1. full-Heusler Pd2MnSn: r²SCAN unit-cell edge length a 6.403 Å [measured: a = 6.38 Å (L21, 298 K)]
2. HoAu3 (Pmmn, orthorhombic): revTPSS unit-cell edge length a 4.951 Å, unit-cell edge length b 6.002 Å, lattice constant c 5.093 Å [measured: a = 4.966, b = 6.06, c = 5.086 Å (diffraction, on the paper's own axes)]
3. CuV2S4 (Fd-3m, cubic): vdW-DF-cx unit-cell edge length a 9.718 Å [measured: a = 9.824 Å (spinel)]
4. ruthenium: BLYP atomic volume 14.4 Å^3/atom [measured: volume 13.55 Å³/atom (diffraction)]
5. Ba3MgTa2O9 (P-3m1), on the r2SCAN structure: r2SCAN0 calculated smallest direct band-gap energy Eg,dir 6.15 eV
6. sodium lutetium sulfide (R-3m, rhombohedral): HSE06+D3 calculated smallest direct band-gap energy Eg,dir 4.24 eV
7. LaVO4 (P21/c): PBE+D3 atomic volume 13.9 Å^3/atom [measured: volume 13.90 Å³/atom (293 K, diffraction)]
8. L12-ordered Mn3Ir: revTPSS magnetization M 0.37 μB/atom
9. CaZn2 (Imma): r2SCAN+D4 elastic stiffness constant C33 75.5 GPa, elastic stiffness constant C44 24.6 GPa, elastic stiffness constant C66 18.5 GPa
10. ThOSe (P4/nmm): HSE06 calculated VBM–CBM gap 1.55 eV [measured: band gap 1.65 eV (single crystal, single-crystal optical absorption)]
11. rutile magnesium fluoride, geometry optimized with r2SCAN: r2SCAN with independent particles and r2SCAN's gap, at 589 nm optical refractive index 1.40, birefringence Δn 0.0140 [measured: refractive index 1.385 (at 546 nm), size of the birefringence 0.012 (single crystal, at 589.3 nm)]
12. Pb2MnO4 (P-42_1c, tetragonal): vdW-DF2 unit-cell edge length a 13.315 Å, lattice constant c 5.313 Å [measured: a = 12.773, c = 5.142 Å (diffraction)]